We ran HSEsol on an ultrathin sheet of CuSbPCl (space group P3m1) (1 layer) and found that its theoretical E<sub>gap</sub> is 1.38 eV.
When Bi<sub>5</sub>SbNi<sub>6</sub> (space group R32) is calculated with DFT (PBE), the theoretical E<sub>gap</sub> is 0.00 eV.
When a sheet of MoSeTe (space group R3m) (1 layer) is calculated with PBE+rVV10L, the theoretical E<sub>gap</sub> is 1.36 eV.
We ran DFT (PBEsol) on stannic sulfide (space group Fd-3m) and found that its theoretical E<sub>gap</sub> is 1.05 eV. As measured, SnS2 (hexagonal, P-3m1) has a band gap of 2.3 eV.
We ran DFT-LDA on an ultrathin sheet of indium(II) selenide (space group R3m) (1 layer) and found that its theoretical E<sub>gap</sub> is 1.65 eV. In experiments on InSe (layered, R3m), the band gap is 1.25 eV (few layers, 300 K, photocurrent spectroscopy).
We ran DFT (PBEsol) on the (110) face of rock salt columbium carbide (space group Fm-3m) (7.9 Å film) and found that its theoretical E<sub>gap</sub> is 0.00 eV. In experiments on bulk NbC (NaCl type, Fm-3m), the band gap is 0 eV (a metal, no gap).
We ran PBE0@PBE on ordered Ga<sub>0.5</sub>Al<sub>0.125</sub>In<sub>0.375</sub>N (space group R-3m) and found that its theoretical E<sub>gap</sub> is 2.08 eV.
We ran HSEsol on an ultrathin sheet of GeSb<sub>2</sub>Se<sub>4</sub> (space group R3m) (1 layer) and found that its theoretical E<sub>gap</sub> is 0.28 eV.
When Sr<sub>2</sub>ZrSnO<sub>6</sub> (space group Fm-3m) is calculated with HSE03, the theoretical E<sub>gap</sub> is 5.65 eV.
We ran DFT (PBE) on MgAl<sub>5</sub> (space group P2/m) and found that its theoretical E<sub>gap</sub> is 0.00 eV.
When Ag2BrCl (space group P4/mmm) is calculated with GFN1-xTB (tight binding), the theoretical E<sub>gap</sub> is 1.56 eV.
We ran DFT (PBE) on lithium bismuthate (space group R-3) and found that its theoretical E<sub>gap</sub> is 1.19 eV. In the lab, LiBiO3 (Pccn) shows an optical gap of 1.8 eV (diffuse reflectance).
When Hf6ZrTiO16 (space group Amm2) is calculated with DFT (PBEsol), the theoretical E<sub>gap</sub> is 3.37 eV.
When ordered Al<sub>0.75</sub>Ga<sub>0.25</sub>P (space group P-43m) is calculated with GW (G0W0@PBE), the theoretical E<sub>gap</sub> is 2.23 eV.
We ran r2SCAN meta-GGA on In<sub>3</sub>Al<sub>3</sub>P<sub>3</sub>Sb<sub>2</sub>As (space group P31m) and found that its theoretical E<sub>gap</sub> is 0.44 eV.
When the (100) surface of HfWO4 (space group P21) (5.0 Å film) is calculated with DFT (PBE), the theoretical E<sub>gap</sub> is 0.32 eV.
We ran HSE06@PBE on Ge<sub>2</sub>NI (space group Pmn2<sub>1</sub>) and found that its theoretical E<sub>gap</sub> is 1.25 eV.
When Ga<sub>2</sub>YAl<sub>2</sub>N<sub>5</sub> (space group Cm) is calculated with DFT (PBEsol), the theoretical E<sub>gap</sub> is 0.67 eV.
We ran RPBE on an ultrathin sheet of ordered TaRhTe<sub>0.5</sub>S<sub>3.5</sub> and found that its theoretical E<sub>gap</sub> is 0.47 eV.
We ran r2SCAN meta-GGA on the (100) face of HfCoNiSi<sub>2</sub> (space group I-4m2) (7.4 Å film) and found that its theoretical E<sub>gap</sub> is 0.00 eV.
When NaBaBi (space group P-62m) is calculated with HSE06@PBE, the theoretical E<sub>gap</sub> is 0.97 eV.
When Cd5SSe2Te2 (space group R3m) is calculated with PW91 (remark: doubtful: the gap is so narrow that the bands may be crossed or inverted), the theoretical E<sub>gap</sub> is 0.10 eV.
We ran DFT-LDA on Ga<sub>3</sub>AlB<sub>2</sub>AsSb<sub>5</sub> (space group Cm) and found that its theoretical E<sub>gap</sub> is 0.00 eV.
When MgCd5O6 (space group C2) is calculated with DFT (PBE) (remark: doubtful: the gap is so narrow that the bands may be crossed or inverted), the theoretical E<sub>gap</sub> is 0.13 eV.
We ran DFT-LDA on the (110) face of gamma-copper monochloride (5.6 Å film) and found that its theoretical E<sub>gap</sub> is 1.45 eV. As measured, bulk CuCl (sphalerite, F-43m) has a band gap of 3.4 eV (4.2 K, direct).
When the (001) surface of B20 CoSi (space group P213) (8.9 Å film) is calculated with revPBE, the theoretical E<sub>gap</sub> is 0.00 eV.
When TlIn (space group Imma) is calculated with DFT (PBE), the theoretical E<sub>gap</sub> is 0.00 eV. As measured, TlIn (phase not stated) has a band gap of 0 eV (a metal, no gap).
We ran DFT (PBEsol) on Zr<sub>2</sub>TiN<sub>3</sub> (space group I4/mmm) and found that its theoretical E<sub>gap</sub> is 0.00 eV.
When rhombohedral chromic bromide is calculated with HSEsol, the theoretical E<sub>gap</sub> is 2.82 eV. As measured, it has an optical gap of 1.68 eV (4.2 K, optical absorption).
We ran PBE+D3(BJ) on an ultrathin sheet of 2H-gallium monosulfide (3 layers) and found that its theoretical E<sub>gap</sub> is 1.88 eV. Experiment gives GaS (beta-GaS, hexagonal layered, P63/mmc) a band gap of 2.44 eV (few layers, 10.3 nm, spectroscopic imaging ellipsometry).
We ran HSE06 hybrid DFT on the (10-10) face of ordered Hg<sub>0.5</sub>Zn<sub>0.5</sub>S (space group P6<sub>3</sub>mc) (6.8 Å film) and found that its theoretical E<sub>gap</sub> is 1.94 eV.
We ran DFT (PBEsol) on the (11-20) face of CuPt-ordered In<sub>0.5</sub>Al<sub>0.5</sub>P (4.0 Å film) and found that its theoretical E<sub>gap</sub> is 1.96 eV. Measurements on In0.5Al0.5P (zincblende random alloy, F-43m) find a smallest direct gap of 2.6 eV (film, low-temperature optical absorption).